Computed values

NaLi2GaI4 (sodium lithium gallium iodide) in No. 139 by r2SCAN => volume per atom 31.6 Å³ per atom
Y6AlGaSe4 (yttrium aluminum gallium selenide) in No. 12, (001)-plane biaxial strain: +1.5% by PBEsol => volume per atom 24.2 Å³ per atom
BaWS4 (barium tungsten sulfide) in No. 141 by HSE06 => volume per atom 32.7 Å³ per atom
Zn2Sn2As3Sb in No. 5 by r2SCAN => volume per atom 26.8 Å³ per atom
Al2GeSe in No. 122 by r2SCAN => volume per atom 23.7 Å³ per atom
Au-Sn-In compound AuSn2In in No. 119 by r2SCAN => volume per atom 24.0 Å³ per atom
SrCuO2 in Cmcm, -3% biaxial strain in the (010) plane by r2SCAN => volume per atom 13.7 Å³ per atom
CsK2PO4 in No. 121, P = 5 GPa by LDA => volume per atom 16.1 Å³ per atom
BaInGe in C2/m by r2SCAN => volume per atom 29.8 Å³ per atom
Sc-Ru-Al compound Sc2Ru2Al in No. 71, (001)-plane biaxial strain: +1.6% by r2SCAN => volume per atom 17.9 Å³ per atom
LaCuO2 (lanthanum copper oxide) in No. 194, (0001)-plane biaxial strain: -0.5% by PBEsol => volume per atom 17.6 Å³ per atom [measured: unstrained LaCuO2 (R-3m): volume = 18.10 Å³/atom (diffraction)]
BaSi2 (barium silicide) in No. 191, (11-20)-plane biaxial strain: -1% by SevenNet-0 (machine-learned potential) => volume per atom 25.5 Å³ per atom [measured: unstrained BaSi2 (P6/mmm): volume = 26.87 Å³/atom (diffraction)]
γ-gallium monoselenide in No. 160, uniaxially strained by +2% along [1-100] by HSE06+D3 => volume per atom 25.2 Å³ per atom [measured: unstrained GaSe (P63/mmc): volume = 24.13 Å³/atom (diffraction)]
Cd-Ag-Cu compound CdAgCu in No. 107 by r2SCAN => volume per atom 16.2 Å³ per atom
bromellite (beryllium monoxide), uniaxially strained by +2% along [1-100] by r2SCAN => volume per atom 6.9 Å³ per atom [measured: unstrained BeO (P63mc): volume = 6.90 Å³/atom (diffraction)]
ordered Mg0.75Zn0.25O in No. 166, uniaxially strained by +1.6% along [1-100] by PET-MAD-S 1.6+D3(BJ) (machine-learned potential) => volume per atom 9.4 Å³ per atom